GGA-PBE predicts that Heusler MnCo2Sb (Fm-3m) has a mean Fermi velocity of 4.999 10⁵ m/s and a largest spin moment on one atom of 3.365 μB.
PET-MAD-S 1.6+D3(BJ) (machine-learned potential) gives zinc metastannate (R3m) (under biaxial strain of -1.2% in the (0001) plane) (remark: without LO-TO splitting) a highest zone-center phonon frequency of 601 cm⁻¹.
DFT-LDA gives CdSnO2 (P4/nmm) a formation energy of -1.22 eV per atom.
r²SCAN gives tungsten mononitride (P63/mmc) a density of states within about 0.2 eV of the Fermi level of 0.381 states/eV per atom and a mean Fermi velocity of 8.334 10⁵ m/s.
GGA-PBEsol gives Mo2RuCuAl8 (Pmm2) (under biaxial strain of +2% in the (001) plane) a calculated band gap of 0.00 eV.
GGA-PBEsol gives Fe5Co2 (Fmmm) a calculated band gap of 0.00 eV.
PET-MAD-S 1.6 (machine-learned potential) gives RbPb2I5 (I4/mcm) (under biaxial strain of +2.25% in the (110) plane) a volume of 42.1 Å³ per atom.
GGA-PBE predicts that SrPbTi2O6 (P4/mmm) (remark: doubtful) has a hole mass (harmonic mean over directions) of 1.470 m_e.
GGA-PBE gives TaRu2Co (P4/mmm) a density of 13.18 g/cm³, a mean distance to the nearest neighbour of 2.700 Å, a lattice constant a of 3.818 Å, a lattice constant c of 3.820 Å and a mean distance from the Ta site to its 12 nearest neighbours of 2.700 Å.
GGA-PBEsol gives ordered Hf0.5Ti0.5C (C2/m) (biaxially strained by +3.6% in the (100) plane, cell otherwise fixed) a density of states within about 0.2 eV of the Fermi level of 0.156 states/eV per atom, an energy relative to the unstrained cell of 50.95 meV/atom and a mean in-plane stress, positive in tension of 19.04 GPa.
GGA-PBE predicts that Mg14AlSb (P-6m2) (under biaxial strain of -1.2% in the (10-10) plane) has a lattice constant c of 10.02 Å, a density of 2.288 g/cm³, a mean distance to the nearest neighbour of 3.084 Å, a shortest distance from Mg to its first shell of neighbours of 3.061 Å, a longest distance from Mg to its first shell of neighbours of 3.238 Å and a strain normal to the (10-10) plane of 1.136 %.
In experiments on Cs2PtCl6 (Fm-3m), the optical gap is 2.16 eV (powder). GW (G0W0 from PBE) gives vacancy-ordered double perovskite cesium chloroplatinate a calculated smallest direct gap of 4.369 eV.
rVV10 gives PbSnCl4 (P4/nmm) a volume of 26.8 Å³ per atom.
LDA (VWN) gives 1T-vanadium ditelluride a net magnetic moment of 0.00 μB per atom.
MS2 predicts that Cd4S2SeTe (Cm) (under biaxial strain of -3% in the (001) plane) has an energy relative to the unstrained cell of 10.96 meV/atom and a mean in-plane stress, positive in tension of -1.986 GPa.
DFT-LDA predicts that LiCa2LaTi4O12 (I4/mmm) has a lowest optical phonon at the zone centre (negative if imaginary) of -198.8 cm⁻¹.
GGA-PBEsol gives SnGe (I-4m2) a lattice constant a of 5.466 Å, a lattice constant c of 3.019 Å, a density of 7.045 g/cm³, a mean distance to the nearest neighbour of 2.835 Å, a shortest distance from Ge to its first shell of neighbours of 2.835 Å and a longest distance from Ge to its first shell of neighbours of 3.019 Å.
GGA-PBE predicts that Ba2TiSnO6 (Pmm2) (under biaxial strain of -0.75% in the (001) plane) has a volume of 13.8 Å³ per atom.
revPBE gives ZnAl2 (I4/mmm) (under 4 GPa pressure) a calculated band gap of 0.00 eV.
PET-OMat-S (machine-learned potential) predicts that Ta2TiN3 (P-6) (remark: without LO-TO splitting) has a highest zone-center phonon frequency of 668 cm⁻¹.
r2SCAN+D3(BJ) predicts that BiScSTe2 (R3m) (remark: doubtful: the gap is so narrow that the bands may be crossed or inverted) has a calculated band gap of 0.11 eV.
PET-MAD-S 1.6 (machine-learned potential) gives KLaTi2O6 (Pmm2) (+1.8% shear deformation between [001] and [010]) an energy relative to the unstrained cell of 1.242 meV/atom and a shear stress of 1.829 GPa.
PET-OMat-S (machine-learned potential) predicts that PtRu5 (Pmmm) has a bulk modulus of 284 GPa.
r²SCAN predicts that In2AlP2As (P3m1) (in the In2GaP2As lattice) has a calculated smallest direct gap of 1.109 eV.